Calculated properties

compound & space group & system & expt. & method & remark & result \\
\hline
AgTe2Y & No. 19 & - & - & PBEsol & - & volume per atom 28 A^3/atom \\
Rb4IBr3F4 & Amm2 & - & - & evGW0@PBEsol & - & calculated bandgap energy 5.2 eV \\
BrCl5Cs2Ge2 & No. 8 & - & - & r²SCAN & - & hole eff. mass (directional harmonic avg.) 0.945 m_e \\
GaSbTe3 & No. 11 & - & - & MACE-MPA-0 (machine-learned potential) & - & lowest zone-center optical phonon frequency (negative if imaginary) 25.72 cm⁻¹ \\
Ca3I3P & No. 25 & - & - & r²SCAN & - & calculated bandgap energy 2.4 eV \\
CsNaP2Zn2 & No. 164 & - & - & r²SCAN & - & volume per atom 24 A^3/atom \\
rutile vanadium(IV) oxide & No. 136 & (110) in-plane biaxial strain of +1.5%, no out-of-plane cell relaxation & - & PBEsol & - & magnetic moment 0.3 μB/atom \\
As4TeSe3Cl4 & P1 & - & - & HSE06+D3(BJ) & doubtful: it includes the strain energy of another functional's geometry & formation energy referenced to the C2/m phases of AsSeCl and AsTeCl 5.183 meV/atom \\
MgPb2S2Se & No. 139 & - & - & PET-OMAD-S (machine-learned potential) & - & ΔHf -0.8 eV per atom \\
Ga2MoVZr2 & No. 115 & - & - & HSE06 & - & calculated bandgap energy 0.0 eV \\
CdCl6CsGa & No. 149 & - & - & r2SCAN+SOC & - & volume per atom 32 A^3/atom \\
Bi3Cs3SSe5 & No. 8 & - & - & r2SCAN+D4 & - & orientationally averaged electronic relative permittivity εr,∞ 7.849; mean long-wavelength refractive index 2.802 \\
Ag2HgPbS2SeTe & No. 1 & - & - & MACE-MPA-0 (machine-learned potential) & - & ΔHf -0.1 eV per atom \\
Al2CaGaSi & No. 107 & cell parameters taken from BaAl2GaSi & - & LDA (VWN) & - & density of states within about 0.2 eV of the Fermi energy 0.416 states/eV per atom \\
CaOS3Sr3 & No. 38 & - & - & AM05 & - & hole eff. mass (directional harmonic avg.) 0.797 m_e; formation energy referenced to the Cmmm phases of Sr3CaO4 and Sr3CaS4 103.0 meV/atom \\
MnIr2 & Cmmm & +3.6% uniaxial strain along [010] & - & r2SCAN+rVV10 & - & density of states within about 0.2 eV of the Fermi energy 0.919 states/eV per atom; spin polarization ratio near the Fermi energy 54.12 %; maximum local spin moment 3.482 μ_B; strain energy Es 16.62 meV/atom; tension-positive uniaxial stress 10.63 GPa \\
BaCaS8W2 & No. 82 & - & - & AM05 & doubtful & orientationally averaged electronic relative permittivity εr,∞ 6.188; mean long-wavelength refractive index 2.487 \\
rhombohedral ZnIn2S4 & R3m & +0.5% biaxial strain in the (0001) plane & unstrained ZnIn2S4 (R3m): band gap 2.86 eV (single crystal, optical absorption at room temperature) & HSE06+D3 & - & calculated Eg^dir 1.249 eV \\
C15 Cr2Nb & No. 227 & +1.5% equibiaxial strain in (001) & unstrained Cr2Nb (Fd-3m): volume 14.13 Å³/atom (diffraction) & HISS & - & volume per atom 13 A^3/atom \\
Ag3La4Pt2Zn3 & No. 42 & - & - & PET-OMAD-S (machine-learned potential) & doubtful: it relaxed to a cell whose proportions differ from the given one's by over 8% & lowest zone-center optical phonon frequency (negative if imaginary) -41.24 cm⁻¹ \\
Al5P4Sb & No. 160 & - & - & PET-MAD-S 1.6 (machine-learned potential) & - & lowest zone-center optical phonon frequency (negative if imaginary) 51.85 cm⁻¹ \\
CdSrZn & No. 129 & - & - & r2SCAN+D4 & - & density of states within about 0.2 eV of the Fermi energy 0.636 states/eV per atom \\
Cu2KNaSe2 & No. 164 & -1% equibiaxial strain in (0001) & - & r²SCAN & - & calculated Eg^dir 0.569 eV \\
Cu4GaZr & No. 216 & - & - & PET-OMat-S (machine-learned potential) & - & ΔHf -0.1 eV per atom \\